First-principles data

1. Mo₂CrMn (Fm3̄m, #225): SevenNet-l3i5 (machine-learned potential) V/N 13.0 A^3/atom
2. Ta₃Si₅Ge (C2, #5): LDA V/N 14.3 A^3/atom
3. Hf₂MnCo₃ (R3̄m, #166), (0001) plane strained biaxially by -1%: PET-OMat-S (machine-learned potential) V/N 13.6 A^3/atom
4. Fe9CoPt2 (C2/m), +4.5% biaxial strain in the (001) plane: EAM (force field) V/N 12.1 A^3/atom
5. C24H28N2O4 (C2/c), at 3 GPa: rVV10 V/N 7.8 A^3/atom [expt.: C24H28N2O4 (C2/c) at ambient pressure: volume 9.47 Å³/atom (173 K, diffraction)]
6. Cs₂ReF₂I₄ (I4/mmm, #139): PBEsol V/N 37.7 A^3/atom
7. WFeCo₆ (P4/mmm, #123): MACE-MPA-0 (machine-learned potential) (remark: not the ground state) V/N 11.5 A^3/atom
8. Mg₃PN₃ (P6₃/mmc, #194): CAM-B3LYP V/N 12.7 A^3/atom
9. ZnAg₃ (Pm3̄m, #221): vdW-DF-cx V/N 16.2 A^3/atom
10. Ga₂AlB₂N₅ (R3m, #160): SCAN V/N 9.0 A^3/atom
11. LaTa₂Si₂C (P4/mmm, #123): vdW-DF2 V/N 18.7 A^3/atom
12. Mn₂Co₃Al (Cmmm, #65), -1% uniaxial deformation along [001]: PBEsol V/N 11.1 A^3/atom
13. UWN₄ (P4/mmm, #123), (001) plane strained biaxially by +0.5%: PBEsol V/N 10.8 A^3/atom
14. HfZrTi₂Ni₄Si₄ (Cm, #8): PBEsol V/N 14.3 A^3/atom
15. VPtAl (P6₃/mmc, #194): vdW-DF-cx V/N 14.3 A^3/atom
16. C8H16N2O8S2 (P-1), at 6 GPa: PET-MAD-S 1.6+D3(BJ) (machine-learned potential) V/N 7.5 A^3/atom [expt.: C8H16N2O8S2 (P-1) at ambient pressure: volume 9.32 Å³/atom (295 K, diffraction)]